Calculated properties

| crystal | space group | case | functional | result | experiment |
|---|---|---|---|---|---|
| CsTlPb2F6 | R3 | +0.5% biaxial strain in the (0001) plane | DFT (PBE) | cell parameter a 6.932 angstrom; c lattice constant 16.29 angstrom; crystal density 6.360 g/cm^3; nearest-neighbor distance averaged over all atoms 2.504 angstrom; min. Cs–1NN distance 3.057 angstrom; distance from cesium to the furthest atom in its first coordination sphere 3.184 angstrom | - |
| orthorhombic FeLi3Rb2O4 | Ibam, No. 72 | - | PBE+U | cell parameter a 4.989 angstrom; b-axis length 9.906 angstrom; c lattice constant 11.59 angstrom | - |
| triclinic SnRb4O4 | P-1, No. 2 | - | DFT (PBE) | cell parameter a 6.913 angstrom; b-axis length 6.920 angstrom; c lattice constant 10.28 angstrom; crystal density 4.077 g/cm^3; nearest-neighbor distance averaged over all atoms 2.379 angstrom | a = 6.773, b = 6.776, c = 10.122 Å (diffraction, on the paper's own axes) |
| monoclinic ordered ZnSn0.5Ge0.5N2 | Pc, No. 7 | at a pressure of 7.5 GPa | DFT (PBE) | cell parameter a 5.314 angstrom; b-axis length 5.627 angstrom; c lattice constant 8.417 angstrom; crystal density 6.428 g/cm^3; nearest-neighbor distance averaged over all atoms 1.926 angstrom; min. Ge–1NN distance 1.860 angstrom | - |
| ThPd2Si2 | I4/mmm | - | r2SCAN meta-GGA | cell parameter a 4.219 angstrom; c lattice constant 10.02 angstrom; crystal density 9.328 g/cm^3; nearest-neighbor distance averaged over all atoms 2.585 angstrom; min. Si–1NN distance 2.368 angstrom; distance from silicon to the furthest atom in its first coordination sphere 2.489 angstrom | - |
| monoclinic GaRu2P | P21, No. 4 | - | DFT (PBEsol) | cell parameter a 4.715 angstrom; b-axis length 4.766 angstrom; c lattice constant 4.804 angstrom; crystal density 9.343 g/cm^3; nearest-neighbor distance averaged over all atoms 2.340 angstrom; β (conventional cell) 94.37 deg | - |
| orthorhombic Ni2WSi3 | Pmc21, No. 26 | - | DFT (PBE) | cell parameter a 3.447 angstrom; b-axis length 8.701 angstrom; c lattice constant 5.223 angstrom | - |
| cubic PtHoSb | F-43m, No. 216 | - | DFT (PBEsol) | cell parameter a 6.535 angstrom; crystal density 11.47 g/cm^3; nearest-neighbor distance averaged over all atoms 2.830 angstrom | - |
| monoclinic ordered Cd0.75Zn0.25Se0.5Te0.5 | Cm, No. 8 | uniaxially strained by -3% along [001] | r2SCAN meta-GGA | cell parameter a 14.72 angstrom; b-axis length 4.460 angstrom; c lattice constant 7.422 angstrom; crystal density 5.667 g/cm^3; nearest-neighbor distance averaged over all atoms 2.606 angstrom; min. Cd–1NN distance 2.653 angstrom | - |
| tetragonal GeSc2Se2Te2 | I-4m2, No. 119 | (001) plane strained biaxially by +0.75% | DFT (PBEsol) | cell parameter a 5.640 angstrom; c lattice constant 11.42 angstrom; crystal density 5.264 g/cm^3; nearest-neighbor distance averaged over all atoms 2.779 angstrom; min. Sc–1NN distance 2.726 angstrom; distance from scandium to the furthest atom in its first coordination sphere 2.823 angstrom | - |
| Ni6GaBi | Pmm2 | +4.5% biaxial strain in the (010) plane | DFT (PBE) | cell parameter a 4.419 angstrom; b-axis length 5.155 angstrom; c lattice constant 4.710 angstrom; crystal density 9.764 g/cm^3; nearest-neighbor distance averaged over all atoms 2.512 angstrom; min. Ni–1NN distance 2.439 angstrom | - |
| orthorhombic WHfSe5 | Pmn21, No. 31 | at a pressure of 2.5 GPa | DFT (PBE) | cell parameter a 4.870 angstrom; b-axis length 5.062 angstrom; c lattice constant 16.65 angstrom; crystal density 6.126 g/cm^3; nearest-neighbor distance averaged over all atoms 2.437 angstrom | - |